Calculated properties

Cu3Co2AlO6 (P63/mcm) by r2SCAN+U → shear modulus 78 GPa, Young's modulus E 206 GPa
NbNOF6 (P-1), (101) surface by r2SCAN meta-GGA → surface formation energy 0.12 J/m²
rhombohedral ordered Zr0.2Ti0.8C (R-3m, no. 166) by r2SCAN meta-GGA → electrical resistivity of a square nanowire 8 nm wide at 300 K (r2SCAN, with any SOC correction) 47.5 μΩ-cm, electron transport relaxation time τtr at 300 K (Drude model, r2SCAN, incl. any SOC correction) 26.2 fs, electrical resistivity due to phonon scattering at 77 K in the Ziman approximation, using r2SCAN with any correction for spin-orbit interaction 0.67 μΩ-cm, bare plasma frequency from the r2SCAN functional, after any correction for spin-orbit effects 3.27 eV, phonon-limited (1/ρ)(dρ/dT) at T = 300 K 0.538 % per K, ρ_max/ρ_min over directions (r2SCAN, SOC-corrected where applicable) 1.33
trigonal ZnMg2O3 (P-3m1, no. 164), temperature: 300, grain: 20 by r2SCAN meta-GGA → κL along c at 300 K (r2SCAN-BTE) 8.75 W/mK
trigonal ordered Mg0.2Zn0.8Te (P3m1, no. 156) by HSE06 hybrid DFT → computed bandgap energy 2.29 eV
rhombohedral WBeN2 (R3m, no. 160), temperature: 300, mass of: Be, mass: 2.0 by Boltzmann equation in r2SCAN, with Be's mass set to 2 → off-diagonal share of the phonon thermal conductivity at 300 K from r2SCAN Boltzmann transport with one atomic species assigned a different mass 0.00 %, four-phonon scattering fraction for heat-carrying modes at 300 K from the Boltzmann transport equation with r2SCAN and an altered atomic mass for one element 3.0 %, Λ50 at 300 K (phonon BTE, r2SCAN, mass of one element changed) 297.3 nm, lattice thermal conductivity along the a axis at 300 K from the Boltzmann transport equation in r2SCAN with the atomic mass of one element changed 124.30 W/mK, κL along b at 300 K (r2SCAN, phonon BTE, modified mass for one element) 124.30 W/mK, c-axis lattice thermal conductivity at 300 K from the Boltzmann transport equation in r2SCAN with the atomic mass of one element altered 100.79 W/mK
(11-22)-oriented hexagonal Sc2SiBSe surface (P63/mmc, no. 194) by r2SCAN meta-GGA → WF 3.62 eV
BaLaIr2Si6 (P4mm), gap: HSE06 by r2SCAN, with independent particles → thickness needed to block 193 nm light to OD 3 48 nm, film refractive index at 193 nm 1.74, Im(ñ) of the film at 193 nm 2.24
monoclinic Al16Ba8O31 (C2, no. 5) by r2SCAN meta-GGA → computed bandgap energy 3.31 eV
orthorhombic HBO2 (Pna21, no. 33) by r2SCAN meta-GGA → density 2.65 g/cm³, energy relative to competing phases 62 meV per atom, cohesive energy 5.50 eV per atom; vs experiment: HBO2 (cubic, P-43n): density = 2.486 g/cm³ (298 K)
Ca2PO3N (Pnma) by r2SCAN meta-GGA → frequency of the highest optical mode at q = 0 neglecting LO–TO splitting 1137 cm⁻¹
triclinic Mn4Sb2S7 (P-1, no. 2) by r2SCAN+rVV10 → largest atomic magnetic moment 4.28 Bohr magnetons, Js 0.00 T, min(E_non-FM) − EFM -72 meV per magnetic atom
(001)-oriented tetragonal Sn7In2AuIr8Ta9 surface (I-4m2, no. 119) by r2SCAN meta-GGA → WF 4.01 eV
triclinic CsOF8P (P-1, no. 2) by BSE on r2SCAN → O K-edge linear dichroism 24.12 Mb, BSE depth of the lowest-energy O K-edge XAS peak below the CBM 8.8 eV
tetragonal Mg12La (I4/mmm, no. 139) by anisotropic Eliashberg theory in r2SCAN → superconducting transition temperature from anisotropic Eliashberg theory with the r2SCAN functional 0.0 K
orthorhombic InMg2AgS4 (Cmmm, no. 65) by r2SCAN meta-GGA → formation energy -1.08 eV per atom
trigonal ordered PtSe1.5S0.5 (P-3m1, no. 164) by HSE06+D3 → computed bandgap energy 0.00 eV
orthorhombic BeP (Pbca, no. 61) by r2SCANh → mean atomic volume 13.3 A^3/atom
rhombohedral Nb2Ta4C5 (R-3m, no. 166) by r2SCAN meta-GGA → mean atomic volume 11.9 A^3/atom
(001)-oriented orthorhombic AlGa2Lu surface (Cmcm, no. 63) by r2SCAN meta-GGA → WF 4.26 eV
monoclinic V3Nb3O8 (P21/m, no. 11), gap: HSE06, wavelength: 1550, thickness: 500 by r2SCAN+U with independent particles and HSE06's gap → polarization-dependent absorption edge shift 0.32 eV, α(1550 nm) 0.00 per μm, theoretical maximum solar cell efficiency for a film 500 nm thick 22.7 %, ε∞ (IPA) 9.01
triclinic W4Al3CoY4O24 (P1, no. 1) by r2SCAN+rVV10 → bulk elastic modulus 197 GPa
LuYCu2O4 (P-3m1) by HSE06 hybrid DFT → computed bandgap energy 3.99 eV
TiWO4 (C2/m) by r2SCAN+rVV10 → formation energy -2.74 eV per atom
orthorhombic BiY2O2 (Cmce, no. 64), temperature: 300, bands: hse06, doping: 20 by r2SCAN's bands fitted to HSE06's (with spin-orbit coupling) → band gap Eg used in the calculation (HSE06 including spin–orbit interaction, overlap counted as negative) -0.29 eV
tetragonal RuYGeH (P4/nmm, no. 129) by r2SCAN meta-GGA → density 7.22 g/cm³, energy relative to competing phases 10 meV per atom, cohesive energy 4.89 eV per atom, N(EF) 0.37 per eV per atom
monoclinic Te2O5 (C2/c, no. 15) by HSE06 hybrid DFT → mean atomic volume 13.5 A^3/atom; vs experiment: Te2O5 (P21): volume = 13.85 Å³/atom (diffraction)
MgBeTe2 (I-42d) by r2SCAN meta-GGA → density 4.32 g/cm³, cohesive energy 3.24 eV per atom
thoreaulite (Ta2SnO6) by r2SCANh → electronic dielectric constant 5.29, lowest optical phonon frequency at Γ 54 cm⁻¹, highest Γ-point phonon frequency including LO–TO splitting 937 cm⁻¹
tetragonal Sn2CuCoHf2 (I-42d, no. 122) by r2SCAN meta-GGA → magnetization M 0.00 μB per atom
(100)-oriented tetragonal Be6Cu7 surface (P4/m, no. 83) by r2SCAN meta-GGA → surface formation energy 1.98 J/m²
orthorhombic Sc2Te3 (Fddd, no. 70), temperature: 600, bands: hse06, carriers: holes, doping: 19 by strained cells' levels (r2SCAN, without spin-orbit coupling) → deformation potential constant for holes 1.8 eV